DFT results

HSE gives K₂Sr₂NiAs₂S₂ [Cmcm] a computed minimum vertical gap between the valence and conduction bands of 1.68 eV and a computed band gap with SOC of 1.67 eV. HSE predicts that lithium niobite (LiNbO₂) has a computed minimum vertical gap between the valence and conduction bands of 2.44 eV, a computed band gap with SOC of 2.38 eV, a density ρ of 5.81 g/cm³ and an energy relative to competing phases of -118 meV per atom. r²SCAN predicts that AlSiCN [P3m1] has a computed minimum vertical gap between the valence and conduction bands of 2.20 eV. HSE gives Cu2Sc2O5 [Pna21] a computed minimum vertical gap between the valence and conduction bands of 3.54 eV, a density ρ of 4.88 g/cm³ and an energy relative to competing phases of 16 meV per atom. HSE gives LiAcMo₆Se₆S₂ [P1] a computed minimum vertical gap between the valence and conduction bands of 1.62 eV. HSE predicts that half-Heusler ZrIrSb has a computed minimum vertical gap between the valence and conduction bands of 2.59 eV, a computed band gap with SOC of 1.92 eV, a density ρ of 10.76 g/cm³ and an energy relative to competing phases of -372 meV per atom. Experiment gives it a smallest direct gap of 1.9 eV (powder, diffuse reflectance) and an optical gap of 1.9 eV (diffuse reflectance). HSE predicts that bismuth(III) oxide [P2/c] has a computed minimum vertical gap between the valence and conduction bands of 3.36 eV. Experimentally, Bi2O3 (β, tetragonal, P-421c) has a band gap of 2.58 eV. HSE gives Al3BO6 [Pnma] a computed minimum vertical gap between the valence and conduction bands of 7.78 eV and a density ρ of 3.79 g/cm³. HSE gives Ca₂CuCl₅ [P-1] a computed minimum vertical gap between the valence and conduction bands of 4.65 eV. HSE predicts that RbSiF₅ [Cm] has a computed minimum vertical gap between the valence and conduction bands of 7.76 eV. HSE gives BaRuP₂O₇ [P2₁/c] a computed minimum vertical gap between the valence and conduction bands of 3.78 eV. HSE gives CuGa₂Al(NH₃)Se₅ [Pmn2₁] a computed minimum vertical gap between the valence and conduction bands of 0.53 eV. HSE predicts that La₃ThO₆I [C2/m] has a computed minimum vertical gap between the valence and conduction bands of 4.28 eV. HSE gives SnSi2O6 [C2/c] a computed minimum vertical gap between the valence and conduction bands of 5.31 eV. HSE gives GaAl₆Sb₇ [P6₃] a computed minimum vertical gap between the valence and conduction bands of 1.50 eV and a computed band gap with SOC of 1.26 eV. r²SCAN gives GeSb₄S₈ [F-43m] a computed minimum vertical gap between the valence and conduction bands of 1.55 eV.